Simulation summary

- V2(PO4)3 (space group C2): r2SCAN+U cell volume per atom 12.7 A^3/atom; vs experiment: V2(PO4)3 (P21/c): volume 12.20 Å³/atom (diffraction)
- CaY2HfO6 (space group R3): DFT-HSE06 calculated band gap 6.20 eV
- AgOsO3 (space group Pnma): DFT-r2SCAN net magnetization μ_0M due to spin canting 17.1 mT
- Sr3Sm2Zr4F28 (space group Cm): PBE0 (remark: 4f levels left out) calculated band gap 8.27 eV
- CsKCdO2 (space group Pnma): DFT-r2SCAN cell volume per atom 20.6 A^3/atom
- Ra7Rh2O11 (space group I4/mmm): DFT-r2SCAN density ρ 8.85 g/cm³, E_hull (compound itself excluded from the hull) 10 meV/atom, energy of cohesion 4.79 eV per atom, DOS at EF 0.34 per eV per atom
- ThMnCo4 (space group P-6m2), double counting: fixed, kelvin: 600: PBEsol+DMFT at 600 K with a fixed double counting magnetic-ion contribution to the states at the poorer edge of the DMFT gap (0 if there is no gap or a wide band sets it) 0.0 %
- ScCrIrO6 (space group P-31c): DFT-r2SCAN density ρ 6.52 g/cm³, E_hull (compound itself excluded from the hull) 63 meV/atom, energy of cohesion 5.58 eV per atom, DOS at EF 0.07 per eV per atom
- Ag2VO4 (space group P-1): DFT-r2SCAN magnetic moment per atom 0.00 μ_B/atom
- DyRh4Pb (space group F-43m): DFT-r2SCAN cell volume per atom 17.3 A^3/atom
- Ba2GdWO6 (space group Fm-3m): DFT-r2SCAN formation energy -3.08 eV per atom
- GeRuO4 (space group I41md): a study of an altermagnet's splitting in HSE06 (with r2SCAN's k-mesh correction) (remark: from a coarse k-mesh) HSE06 mean altermagnetic band splitting 0.096 eV